Calculated properties

| compound | space group | case | experimental value | theory | result |
|---|---|---|---|---|---|
| beta-MoB2 | R-3m | - | MoB2 (P6/mmm): volume 8.36 Å³/atom (diffraction) | r²SCAN-L | volume 9.2 Å³/atom |
| Al₃In₂Sb₅ | R3m | - | - | hybrid DFT (HSE06) | calculated band gap 1.25 eV |
| I₂Cl | P1 | - | - | rVV10 | volume 38.2 Å³/atom |
| IrTi | Cmmm | +1.5% biaxial strain parallel to (001) | unstrained IrTi (P4/mmm): volume 14.74 Å³/atom (diffraction) | hybrid DFT (HSE06) | volume 15.1 Å³/atom |